Simulation summary

| compound | space group | system | method | remark | result | experiment |
|---|---|---|---|---|---|---|
| SnSb2Te4 | - | sheet, -1.5% biaxial strain in its plane | PBE | - | energy relative to the unstrained cell 3.351 meV/atom; mean in-plane stress, positive in tension -1.564 N/m | - |
| ordered Ge₁.₅Si₁.₅N₄ | Pm | under uniaxial strain of -0.75% in the [100] direction | PBEsol | - | volume 11.4 Å³ per atom | - |
| Co₃Rh₃Ru₂ | P3m1 | - | PBE | - | density of states within about 0.2 eV of the Fermi level 1.224 states/eV per atom; spin polarisation near the Fermi level -22.45 %; largest spin moment on one atom 1.851 μB | - |
| Au₂CuSn₃ | R3̄c | at 3 GPa | PET-MAD-S 1.6 (machine-learned potential) | - | volume 20.9 Å³ per atom | - |
| calcite-type iron carbonate | - | ferromagnetically ordered | PBEsol | - | volume 9.4 Å³ per atom | FeCO3 (R-3c): volume 9.76 Å³/atom (diffraction) |
| AuBi₃ | P4/mmm | at 1 GPa | PBEsol | - | lattice constant a 3.133 Å; lattice constant c 12.07 Å; density 11.55 g/cm³; mean distance to the nearest neighbour 2.848 Å; shortest distance from Bi to its first shell of neighbours 2.752 Å; longest distance from Bi to its first shell of neighbours 3.282 Å | - |
| cubic double perovskite O₆Pb₂SbSc | - | - | SevenNet-0 (machine-learned potential) | without LO-TO splitting | highest zone-center phonon 757 cm⁻¹ | - |
| ScAuGe | P63mc | +3% biaxial strain in the (11-20) plane, other dimensions held | r2SCAN | - | mean distance to the nearest neighbour 2.720 Å; shortest distance from Ge to its first shell of neighbours 2.645 Å; longest distance from Ge to its first shell of neighbours 3.380 Å | - |
| AlSb | F-43m | at 1.5 GPa | GW (G₀W₀@PBE) | - | theoretical band gap 1.63 eV | AlSb (zincblende, F-43m) at ambient pressure: band gap 1.6 eV (0 K) |
| AuPdSn₂ | P3̄1m | at 4 GPa | PBEsol | - | change in volume -3.333 % | - |
| Al₇Sn | P4/mmm | lattice parameters set to GaAl₇ values | PBEsol | - | bulk modulus 102 GPa | - |
| Mo2NbW2C5 | R-3m | at 10 GPa | PBEsol | - | lattice constant a 3.053 Å; lattice constant c 37.51 Å; density 11.73 g/cm³; mean distance to the nearest neighbour 2.148 Å; mean distance from the Mo site to its 6 nearest neighbours 2.160 Å | - |
| Bi8Se3Te | P3m1 | - | LDA | - | formation energy -0.15 eV per atom | - |
| Pt₅SiZn | P4/mmm | - | MACE-MPA-0 (machine-learned potential) | - | bulk modulus 194 GPa | - |
| ordered Cd₀.₇₅Zn₀.₂₅Te₀.₅Se₀.₅ | Cmm2 | - | LDA | doubtful: the gap is so narrow that the bands may be inverted | electron effective mass 0.03 electron masses | - |
| SeSn₃Te₂ | P3̄m1 | at 8 GPa | PBE | without LO-TO splitting | highest zone-center phonon 164 cm⁻¹ | - |
| ordered MoSe₁.₂₅S₀.₇₅ | Cm | - | rev-vdW-DF2 | doubtful | electron effective mass 0.62 electron masses | - |
| AuCuPd₂Sn₂ | P3̄m1 | - | optB88-vdW | doubtful: it includes the strain energy of another functional's geometry | formation energy -0.18 eV per atom | - |
| SrTiO2Se | Pmm2 | - | PBE | - | theoretical band gap 1.16 eV | - |
| ψ-Au₃In₂ | - | (0001) biaxial strain, ε = +2% | PBE | - | lattice constant a 4.789 Å; lattice constant c 5.686 Å; density 12.06 g/cm³; mean distance to the nearest neighbour 2.829 Å; shortest distance from In to its first shell of neighbours 2.793 Å; longest distance from In to its first shell of neighbours 3.462 Å | unstrained Au3In2 (P-3m1): a = 4.537, c = 5.659 Å (X-ray diffraction) |
| Ga3AlN4 | Pm | Pm order with 33% unlike pairs | SevenNet-0 (machine-learned potential) | - | formation energy -0.75 eV per atom | - |
| ordered In₀.₃₇₅Al₀.₆₂₅Sb | Cm | - | PBEsol | - | hole mass (harmonic mean over directions) 0.110 m_e | - |
| hexagonal tungsten trioxide | P6/mmm | under uniaxial strain of +1% in the [112̄0] direction | PBE | - | volume 15.5 Å³ per atom | unstrained WO3 (P6/mmm): volume 14.99 Å³/atom (diffraction) |
| NiAs-type titanium monoantimonide | - | - | rSCAN | - | density of states within about 0.2 eV of the Fermi level 0.844 states/eV per atom; mean Fermi velocity 2.635 10⁵ m/s | - |
| C₄Si₃Ti | P3m1 | - | SevenNet-0 (machine-learned potential) | - | formation energy -0.27 eV per atom | - |
| Ni | Fm-3m | - | BLYP | - | magnetic moment 0.63 μB per atom | saturation moment per atom 0.604 μB (extrapolated to 0 K) |
| Pt3Cu | Pmmm | at 10 GPa | PET-MAD-S 1.6 (machine-learned potential) | - | volume 13.9 Å³ per atom | - |
| In₃N₈Sc₂Y₃ | Cm | (010) biaxial strain, ε = +2% | r2SCAN | - | longest distance from In to its first shell of neighbours 2.469 Å; strain normal to the (010) plane -0.996 % | - |
| manganese(II) chloride | C2/m | lattice parameters set to MnBr₂ values | rev-vdW-DF2 | - | largest spin moment on one atom 4.439 μB | - |
| C14 Cr₂Ti | P6₃/mmc | - | rVV10 | doubtful: it includes the strain energy of another functional's geometry | formation energy -0.07 eV per atom | - |
| ordered CuAlSe₁.₅Te₀.₅ | C2 | under uniaxial strain of +0.8% in the [100] direction | PBE | - | theoretical smallest direct gap 0.797 eV | - |
| CGe₂N₄O₂Si | P1 | - | r2SCAN | - | electron effective mass 0.55 electron masses | - |